Simulation summary

With PBEsol, we obtain for Al2CuNiIr2 in P4mm, tetragonal a lattice constant a of 2.966 Å, a lattice constant c of 17.21 Å, a density of 12.29 g/cm³ and a mean distance to the nearest neighbour of 2.516 Å. Calculations on Ni6PtFe5 in Immm, orthorhombic with PBEsol yield a formation energy of -0.08 eV/atom. With LDA, we obtain for AlLu4Mg3 in P4/mmm, tetragonal ((001) in-plane biaxial strain of +2.4%) a density of states within about 0.2 eV of the Fermi level of 0.917 states/eV per atom. Calculations on Ni2LaS4 in I41/a, tetragonal with r2SCAN yield a volume of 19.4 Å³/atom. Calculations on HfSc8P6 in R-3, rhombohedral (under 1.5 GPa pressure) with PET-OMAD-S (machine-learned potential) yield a bulk modulus of 55 GPa. With PBEsol, we obtain for AlMo3Nb3Zr in R3, rhombohedral a theoretical band gap of 0.00 eV. With HSE06, we obtain for La3TaS7 in Cmcm (+3% biaxial strain in the (001) plane, other dimensions held) a theoretical band gap of 2.03 eV. Calculations on TiAl2BaO6 in R-3, rhombohedral (ordered, space group R-3, 33% unlike pairs) with rigid-ion Morse (force field) yield an energy relative to the R-3 order with 67% unlike pairs of 128.0 meV/atom. With GLLB-SC, we obtain for Cd6TiO8 in Fm-3m (at 6 GPa) (remark: doubtful: the differences between the cells may be largely numerical noise or rounding) a hole mass (harmonic mean over directions) of 0.814 m_e. With MACE-MPA-0 (machine-learned potential), we obtain for Bi2Sr4Se in I4/mmm, tetragonal a volume of 40.7 Å³/atom. With r2SCAN+D3(BJ), we obtain for InScTe3 in Cmc21, orthorhombic a mean electron effective mass of 0.48 m_e. Calculations on Al2Rh5U in I4/mmm, tetragonal with HSE06 yield a density of states within about 0.2 eV of the Fermi level of 0.574 states/eV per atom. Calculations on trigonal V2ErK3O8 with PBEsol yield a volume of 16.0 Å³/atom. Experimentally, it has a volume of 16.26 Å³/atom (293 K, diffraction). Calculations on Bi2Zn2Ba in I4/mmm, tetragonal (under uniaxial strain of +1% in the [110] direction) with BEEF-vdW yield a density of states within about 0.2 eV of the Fermi level of 0.275 states/eV per atom. Calculations on CdFe2Ti in P4/mmm, tetragonal with PBEsol (remark: doubtful) yield a bulk modulus of 162 GPa. With PET-OMat-S (machine-learned potential), we obtain for Mn7Ge in Fm-3m, cubic a formation energy of -0.03 eV/atom. With HISS, we obtain for Nb3ScYC4 in Cm, monoclinic ((001) in-plane biaxial strain of +1.2%) a theoretical band gap of 0.00 eV. Calculations on Cr2V2C3 in C2/m, monoclinic with MS2 (remark: doubtful: it includes the strain energy of another functional's geometry) yield a formation energy of -0.21 eV/atom. Calculations on MoTaTi2C3 in P-1, triclinic (ordered, space group P-1, 60% unlike pairs) with HSE06 yield a theoretical band gap of 0.00 eV. Calculations on Ni6FeMn2 in C2/m, monoclinic with r2SCAN yield a density of 8.346 g/cm³, a mean distance to the nearest neighbour of 2.443 Å, a lattice constant a of 7.730 Å, a lattice constant b of 3.679 Å, a lattice constant c of 7.478 Å and a β of the conventional cell of 104.3 °. Calculations on In4AlSb3As2 in R3m, rhombohedral with r2SCAN yield a density of 5.313 g/cm³, a mean distance to the nearest neighbour of 2.666 Å, a lattice constant a of 4.458 Å, a lattice constant c of 54.56 Å and a mean distance from the In site to its 4 nearest neighbours of 2.752 Å. With optB88-vdW, we obtain for GeSi6C6Sn in R3m, rhombohedral a density of states within about 0.4 eV of the Fermi level of 0.099 states/eV per atom. Calculations on OsPt6Ni in P4/mmm with HISS yield a net magnetic moment of 0.78 μB/atom. Calculations on SnW2TaS8 in P3m1, trigonal (under uniaxial strain of +1% in the [11-20] direction) with r2SCAN+D3(BJ) yield a mean transverse strain of -0.206 %.